{"formula": "yttrium scandium arsenide (YScAs2)", "sg": "P4/mmm", "case": "(110) face, 8.4 Å film", "xc": "PBE+SOC", "work function [eV]": 3.88}
{"formula": "intermetallic PtSn4(110) surface", "sg": "Ccce", "case": "5.6 Å film", "xc": "PBEsol", "work function [eV]": 4.40, "experiment": "PtSn4 (orthorhombic PtSn4, Ccce): work function = 4.7 eV (film, (010) face, photoemission secondary electron cut-off)"}
{"formula": "ordered W0.5Mo0.5(001) surface", "sg": "Imma", "case": "17.8 Å film", "xc": "PBE", "work function [eV]": 4.68}
{"formula": "rhenium aluminum boride (Re2AlB2)", "sg": "Cmmm", "case": "(110) face, 8.8 Å film", "xc": "LDA", "work function [eV]": 5.10}
{"formula": "niobium tungsten telluride (NbWTe4)", "sg": "Cm", "case": "2D slab, 2 layers", "xc": "rVV10", "work function [eV]": 5.10}
{"formula": "B20 NiSi", "sg": "P213", "case": "(001) surface, 8.9 Å film", "xc": "LDA", "work function [eV]": 4.96, "experiment": "NiSi (Pnma): work function = 4.82 eV"}
{"formula": "FeNi2", "sg": "P2/m", "case": "(001) surface, 12.1 Å film", "xc": "r2SCAN", "work function [eV]": 5.06}
{"formula": "Mg3Au", "case": "(0001) film, about 8 Å thick, with Sc for the outermost Mg", "xc": "PBE", "work function [eV]": 2.48}